Simulation summary

AuAsSe4 in P-1, no. 2 / r2SCAN+D3(BJ) / highest zone-centre vibration of the computed cell: 316.4 cm⁻¹
Mg2VTaN4 in P2/m / r²SCAN / net magnetic moment: 0.2 μB/atom
CuCdGaS3 in Cm, no. 8 / PBEsol / elastic Debye temperature: 298.8 K
Sr2CuZn in R3m, no. 160, in the Sr2PtZn lattice / PET-OMat-S (machine-learned potential) (remark: without LO-TO splitting) / highest zone-center phonon frequency: 153 cm-1
Al3NP2 in P-4m2, no. 115 / mTASK (remark: doubtful) / hole mass (harmonic mean over directions): 0.462 m_e
Al3N2P in P3m1, no. 156 / rev-vdW-DF2 / bulk modulus: 124 GPa
In3GaSeS3 in Pm, -1% biaxial strain in the (001) plane / HSE06 / volume: 25 Å³/atom
δ-AuSn, -0.5% uniaxial deformation along [11-20] / r²SCAN / density of states within about 0.2 eV of the Fermi level: 0.310 states/eV per atom / mean Fermi velocity: 11.88 10⁵ m/s / Drude plasma energy (mean over directions): 7.396 eV / resistivity times mean free path, ρλ (mean over directions): 11.27 10⁻¹⁶ Ω m²
ordered Cd0.2Zn0.8Se in R3m, no. 160, (0001) biaxial strain, ε = -0.75% / HSE06 / lowest optical phonon at the zone centre (negative if imaginary): 31.90 cm⁻¹
TaPt in Pmma, no. 51, -1% uniaxial deformation along [001] / HSE06 / volume: 16 Å³/atom
Li2SiSe3 in Cc, no. 9 / r2SCAN+D3(BJ) / theoretical band gap: 3.1 eV
CdZr2N in R3m, no. 160 / r²SCAN / density: 7.307 g/cm³ / mean distance to the nearest neighbour: 2.478 Å / lattice constant a: 3.296 Å / lattice constant c: 22.38 Å / mean distance from the Cd site to its 12 nearest neighbours: 3.223 Å
Ni4Mg2In5Sn in P-42m / HSE06 / formation energy: -0.2 eV/atom
Ti3CN2 in P-3m1, no. 164 / PBEsol / theoretical band gap: 0.0 eV
Bi4Te3S3 in Pmn21 / rVV10 / theoretical band gap: 0.6 eV; vs experimental value: Bi2Te1.5S1.5 (alloy, R-3m): band gap = 0.2 eV (ARPES at 10-80 K)
LaPt3Zn2 in P6/mmm, no. 191 / SevenNet-0 (machine-learned potential) / elastic constant C44: 28.85 GPa / Poisson's ratio (Hill average): 0.390 / longitudinal speed of sound in a polycrystal: 3.973 km/s / transverse speed of sound in a polycrystal: 1.685 km/s / elastic Debye temperature: 214.5 K
Ba3Sc2S6 in I4/mmm, no. 139 / PBEsol (remark: doubtful) / static dielectric constant: 18
Rb2CaThSe4 in P2/m, no. 10 / r²SCAN / mean electronic relative permittivity: 4.529 / long-wavelength refractive index (mean over directions): 2.128
3R-WS2 in R3m, +1.5% biaxial strain in the (0001) plane / HSE06+D3(BJ) / theoretical smallest direct gap: 2.109 eV; vs experimental value: unstrained WS2 (3R, R3m): smallest direct gap = 2.06 eV (77 K, A exciton transition energy, exciton binding not added)
double perovskite LiLa2NbO6, (001) biaxial strain, ε = -0.5% / PBEsol / static dielectric constant: 33
CaAlNi4 in F-43m, no. 216, in the CaMgNi4 lattice / HSEsol / theoretical band gap: 0.0 eV
TaNb2Au6In3 in Cmmm, no. 65 / r²SCAN (remark: without LO-TO splitting) / highest zone-center phonon frequency: 188 cm-1
ReB3 in R-3m, no. 166 / SevenNet-0 (machine-learned potential) (remark: doubtful: it relaxed to a cell whose proportions differ from the given one's by over 8%) / lowest optical phonon at the zone centre (negative if imaginary): 149.9 cm⁻¹
PtZn2 in P-3m1, no. 164 / PET-OMat-S (machine-learned potential) / formation energy: -0.3 eV/atom
Hg2SnPbP4 in I-4, no. 82 / N12 / volume: 26 Å³/atom
CsCaI3 in Cmcm, no. 63 / HSE06 / theoretical smallest direct gap: 4.686 eV / hole mass (harmonic mean over directions): 0.997 m_e / shear modulus (Hill average): 6.67 GPa / Young's modulus (Hill average): 17.14 GPa / Poisson's ratio (Hill average): 0.284 / longitudinal speed of sound in a polycrystal: 2.342 km/s
ordered SnS0.5Te0.5 in R-3m, no. 166, in the Pb2STe lattice / PET-OMAD-S (machine-learned potential) / lowest optical phonon at the zone centre (negative if imaginary): -71.27 cm⁻¹
Ta2TiRh9 in P-3m1, no. 164 / r2SCAN+rVV10 / formation energy: -0.7 eV/atom
Au2CuSbS4 in I-42m, no. 121 / PBEsol / density of states within about 0.2 eV of the Fermi level: 0.465 states/eV per atom / shear modulus (Hill average): 10.18 GPa / Young's modulus (Hill average): 29.26 GPa / elastic constant C11: 88.20 GPa / elastic constant C12: 70.71 GPa / elastic constant C13: 74.37 GPa
TiCoCuAl in Pmmm, no. 47 / PET-OMat-S (machine-learned potential) (remark: without LO-TO splitting) / highest zone-center phonon frequency: 336 cm-1
Cu2Ni in Cmcm / PBEsol / density of states within about 0.2 eV of the Fermi level: 0.481 states/eV per atom / Drude plasma energy (mean over directions): 5.055 eV / resistivity times mean free path, ρλ (mean over directions): 10.43 10⁻¹⁶ Ω m²
Nb4CN3 in Amm2, no. 38 / HSE06 / density of states within about 0.2 eV of the Fermi level: 0.343 states/eV per atom